Computed values

Sn2PO4Cl (Ama2) | DFT (PBE) | calculated band gap E_g: 2.59 eV
KCrF4 (Fd-3m) | PBE+U | largest atomic spin magnetic moment: 2.960 μB
K2PtBr6 (Fm-3m), at 2 GPa | SCAN (remark: doubtful) | hole conductivity effective mass (directional harmonic mean): 0.816 m0
MgPbO2 (P4/nmm) | rev-vdW-DF2 | hole conductivity effective mass (directional harmonic mean): 1.086 m0
Ga2In2AsSb3 (Pmm2), lattice fixed to that of In2Al2AsSb3 | r2SCAN meta-GGA | average nearest-neighbor distance: 2.659 angstrom | mean bond length between the Ga site and its 4 nearest neighbours: 2.643 angstrom
SiGeO4 (Cmmm) | DFT (PBE) | heat of formation: -2.07 eV atom⁻¹
orthorhombic silicon disulfide, biaxially strained by +2.4% in the (001) plane, cell otherwise fixed | PBE+D3(BJ) | lowest optical phonon frequency at Γ (imaginary shown as negative): 70.51 1/cm | orientationally averaged electronic relative permittivity ε_r,∞: 4.033 | mean long-wavelength refractive index: 2.008
rutile tungsten dioxide | DFT (PBEsol) (remark: without LO-TO splitting) | maximum zone-center phonon frequency (no LO-TO splitting): 743 1/cm
SnGeSb4Te8 (P2/m), [100] axis strained uniaxially by +0.75% | rev-vdW-DF2 | elastic strain energy: 0.291 meV/atom | σ_uniaxial (tensile > 0): 0.396 GPa
SnPbO2 (P4mm) | rev-vdW-DF2 | lowest optical phonon frequency at Γ (imaginary shown as negative): 97.73 1/cm
Si3H, 2D sheet, biaxial strain ε_∥ = -1% | DFT-LDA | valence band maximum below the vacuum level: 4.61 eV
silicon ditelluride, 2D sheet | DFT (PBE) | average nearest-neighbor distance: 2.729 angstrom | separation of the outermost nuclei along the surface normal: 3.252 angstrom | lattice parameter along the a axis: 3.797 angstrom | mean bond length between the Si site and its 6 nearest neighbours: 2.729 angstrom
GeTiO4 (Cmmm) | DFT (PBE) | calculated direct gap E_g,dir: 1.200 eV
Ti2ScKO6 (Amm2) | TPSS | hole conductivity effective mass (directional harmonic mean): 1.607 m0
zirconium silicon sulfide (P4/nmm), +0.8% (110) biaxial strain | DFT-LDA | calculated band gap E_g: 0.00 eV [experiment: unstrained ZrSiS (tetragonal layered, P4/nmm): band gap = 0 eV (metallic, no gap)]
TiZrHf2S8 (P2/m) | PET-OMat-S+D3(BJ) (machine-learned potential) | lowest optical phonon frequency at Γ (imaginary shown as negative): -50.22 1/cm
Pd6Ge2Si (P-6), -3.6% (0001) biaxial strain | PET-MAD-S 1.6 (machine-learned potential) | elastic strain energy: 13.44 meV/atom | mean biaxial stress (tension positive): -4.467 GPa
WTa2CN2 (Amm2), [010] axis strained uniaxially by -3% | PET-OMAD-S (machine-learned potential) | volume: 11.1 A^3/atom
PbGeP2 (P3m1), -3.6% (0001) biaxial strain | PBE0 (remark: doubtful: the step to a band edge, which was taken from another method's bands, may not hold here) | calculated band gap E_g: 0.88 eV
marcasite-type RuAs2 (Pnnm), +1% uniaxial strain along [010] | WC | lowest optical phonon frequency at Γ (imaginary shown as negative): 126.7 1/cm
Zr2Ni2In (P4/mbm) | DFT (PBEsol) | lattice parameter along the a axis: 7.117 angstrom | c-axis length: 3.302 angstrom | calculated density: 8.233 g/cm³ | average nearest-neighbor distance: 2.630 angstrom
Ga6AsSb5 (Cm) | r2SCAN meta-GGA | volume: 27.8 A^3/atom
GeSi4C5 (I-4m2) | DFT (PBE) | hole conductivity effective mass (directional harmonic mean): 0.465 m0 | isotropic shear modulus μ (Hill approximation): 177.8 GPa | VRH Young's modulus: 413.4 GPa | elastic constant C11: 474.6 GPa | elastic constant C12: 17.68 GPa
TiNbGe2Si2 (C2) | DFT (PBEsol) | lattice parameter along the a axis: 4.878 angstrom | cell length b: 8.428 angstrom | c-axis length: 4.986 angstrom | calculated density: 6.355 g/cm³ | average nearest-neighbor distance: 2.578 angstrom | conventional unit cell angle β: 119.3 deg